DFT results

| compound | space group | case | measured | theory | remark | computed band gap [eV] |
|---|---|---|---|---|---|---|
| GaAlN2 (gallium aluminum nitride) | P3m1 | at a pressure of 7.5 GPa | - | r²SCAN | - | 3.69 |
| B20 manganese silicide | - | -1% biaxial strain parallel to (001) | unstrained MnSi (P213): band gap = 0 eV (a metal, no gap) | GGA-PBE | - | 0.00 |
| sodium lutetium sulfide (NaLuS2) | R-3m | - | - | GGA-PBEsol | - | 2.08 |
| Ta-Cu-Al compound TaCuAl | Amm2 | at a pressure of 6 GPa | - | r²SCAN | - | 0.00 |
| Al3AsP2 | P3m1 | - | - | r²SCAN0 | - | 2.92 |
| Hg2Zn6S7Se | P3m1 | +2% biaxial strain in the (11-20) plane | - | HSE06@PBE | - | 1.48 |
| VNiTa2Si2 (vanadium nickel tantalum silicide) | Amm2 | at a pressure of 6 GPa | - | optB88-vdW | - | 0.00 |
| La-Ag-Pb-Ga compound La2Ag4PbGa | R-3m | +5.4% [1-100]/[0001] shear strain | - | LDA | - | 0.00 |
| B4N3P | Pmm2 | - | - | r²SCAN | - | 1.34 |
| Ru-Cu-Ni-Al compound Ru3Cu2NiAl6 | Cmmm | under uniaxial strain of -3.6% in the [010] direction | - | LDA (VWN) | - | 0.00 |
| Ga2Al2GeO8 | Cm | +1.6% biaxial strain in the (001) plane, other dimensions held | - | GGA-PBE | - | 2.45 |
| carbon dioxide (CO2) | P6222 | - | - | r²SCAN+D3(BJ)-ATM | - | 7.11 |
| SnMgO2 (tin magnesium oxide) | P21/m | -1% biaxial strain parallel to (001) | - | PBE0@PBE | - | 3.21 |
| rock-salt LiCl | Fm-3m | - | band gap = 9.4 eV | r²SCAN | - | 7.44 |
| Ge2SSe | Pmn21 | - | Ge2SSe (alloy, Pnma): band gap = 1.38 eV (polarised absorption and photoreflectance) | LDA | - | 0.72 |
| perovskite-type rubidium niobate | Amm2 | - | - | LDA | - | 2.13 |
| Mn-Ni-Cu compound Mn2NiCu | R3m | +3.6% [0001]/[11-20] shear strain | - | GGA-PBEsol | - | 0.00 |
| Nb-Ru-Al compound NbRu3Al2 | Cmmm | under uniaxial strain of +1.2% in the [001] direction | - | GGA-PBEsol | - | 0.00 |
| 2H-tungsten(IV) telluride | - | - | WTe2 (1T', 6-layer polytype): band gap = 0.06 eV (quantum spin Hall monolayer on bilayer graphene/6H-SiC, ARPES) | HSE | - | 1.17 |
| ZrPtSi (zirconium platinum silicide) | F-43m | using the TiPtSi cell parameters | - | GW (G0W0 from PBE) | - | 1.91 |
| LuRbSeTe | Pmm2 | using the CsLuSeTe cell parameters | - | GGA-PBE | - | 1.44 |
| monoclinic Cr3Te4 | - | -2% biaxial strain parallel to (010) | - | GGA-PBE | - | 0.00 |
| AlBN2 | P-62m | - | - | HSE06@PBE | - | 3.78 |
| rutile titanium(IV) oxide | P42/mnm | -1.5% biaxial strain parallel to (001) | unstrained TiO2 (rutile, P42/mnm): band gap = 3.1 eV (nominal reported gap) | B3LYP | - | 3.66 |
| wurtzite CuI | P63mc | - | CuI (sphalerite, F-43m): band gap = 3.06 eV (298 K) | MS2 | - | 1.47 |
| As3Ga3InP | Pm | under uniaxial strain of -2.25% in the [010] direction | - | AM05 | doubtful: the gap is so narrow that the bands may be crossed or inverted | 0.07 |
| germanium(II) selenide (GeSe) | - | ultrathin sheet | - | GGA-PBEsol | - | 0.84 |
| CdZnTe2 (cadmium zinc telluride) | P-4m2 | - | - | GW (G0W0 from PBE) | - | 1.66 |
| Cl4F2Zr3 | - | ultrathin sheet, uniaxial strain of +0.75% in the sheet plane, transverse to the shortest primitive vector | - | HSE06@PBE | - | 1.69 |
| GeO4Si | Cmmm | - | - | HSE | - | 4.78 |
| Pb5SSe2Te2 | R3m | - | - | revTPSS | - | 0.43 |
| tantalum(V) oxide (Ta2O5) | Pmmn | - | Ta2O5 (phase not stated): band gap = 4.0 eV | PBE0 | - | 4.45 |